First-principles data

When CdLu3N [Pm-3m] is calculated with MACE-MPA-0 (machine-learned potential), the isotropic shear modulus μ (Hill approximation) is 54.27 GPa, the E_Hill is 135.9 GPa, the elastic stiffness constant C11 is 150.2 GPa, the elastic stiffness constant C12 is 61.68 GPa, the elastic stiffness constant C44 is 62.18 GPa and the Poisson's ratio (Hill) is 0.252. When Mg2CdC3N6 [C2/m] is calculated with HSEsol, the computed band gap is 4.13 eV. We ran r²SCAN+SOC on TaPt [Cmcm] (+1.5% biaxial strain in the (010) plane) and found that its volume is 16.8 Å³ per atom. When GaIn3PAs3 [Cm] is calculated with HSE06, the ρ is 5.282 g/cm3, the mean nearest-neighbour (NN) spacing is 2.520 Å, the lattice parameter a is 13.95 Å, the b lattice parameter is 4.205 Å, the cell length c is 7.286 Å and the angle β between the conventional lattice vectors a and c is 99.85 degrees. We ran AM05 on ordered PbS₀.₄Se₀.₆ [#139] (remark: doubtful: the gap is so narrow that the bands may be inverted) and found that its reciprocal of the direction-averaged inverse hole effective mass is 0.105 m₀. When Cd₃TiRh₄ [#123] is calculated with PET-OMat-S (machine-learned potential), the volume is 16.3 Å³ per atom. We ran PBEsol on TiN [P63/mmc] (remark: without LO-TO splitting) and found that its highest optical phonon frequency at Γ is 654 cm-1. We ran MACE-MPA-0 (machine-learned potential) on Sc₂MgO₄ [#160] (remark: without LO-TO splitting) and found that its highest optical phonon frequency at Γ is 584 cm-1. When K6OTe2 [Fm-3m] is calculated with r2SCAN, the mean clamped-ion dielectric constant is 3.785, the n∞ (orientational average) is 1.946 and the birefringence (ne − no) is 0.000. When LaCu3Al2 [P6/mmm] is calculated with r2SCAN, the ħω_p (directional average) is 4.746 eV, the ab-plane unscreened plasma frequency is 4.203 eV, the unscreened plasma frequency along c is 5.680 eV, the mean ρ0 × λ over crystal directions is 13.23 10⁻¹⁶ Ω m², the resistivity–mean free path product in the basal plane is 16.24 10⁻¹⁶ Ω m² and the c-axis resistivity–mean free path product is 9.653 10⁻¹⁶ Ω m². We ran r²SCAN+rVV10 on Rb₄RuO₄ [#12] (remark: doubtful) and found that its reciprocal of the direction-averaged inverse hole effective mass is 5.671 m₀. We ran PBEsol on ordered Hf₀.₅Zr₀.₅Al [#38] and found that its average DOS within approximately ±0.2 eV of the Fermi level is 0.659 states/eV per atom, its average Fermi velocity is 4.236 10⁵ m/s, its isotropic shear modulus μ (Hill approximation) is 73.96 GPa, its E_Hill is 183.6 GPa, its ħω_p (directional average) is 4.475 eV and its mean ρ0 × λ over crystal directions is 12.70 10⁻¹⁶ Ω m². When Ca₂AuAs [#160] is calculated with MACE-MPA-0 (machine-learned potential), the elastic stiffness constant C44 is 10.25 GPa, the Poisson's ratio (Hill) is 0.332, the longitudinal wave speed cL in a polycrystal is 3.194 km s⁻¹, the S-wave velocity of the polycrystalline material is 1.603 km s⁻¹ and the Debye characteristic temperature from elastic data is 174.9 K. When CaLu2Ru [P4/mmm] is calculated with optB88-vdW, the average DOS within approximately ±0.2 eV of the Fermi level is 0.652 states/eV per atom. We ran LDA on MgYSn2 [P4/mmm] and found that its computed band gap is 0.00 eV. When AgAlS₂ [#156] (-2.4% biaxial strain in the (11-20) plane) is calculated with HSE12, the computed band gap is 3.00 eV. Experimentally, unstrained AgAlS2 (I-42d) has a band gap of 3.13 eV (single crystal, room-temperature gap).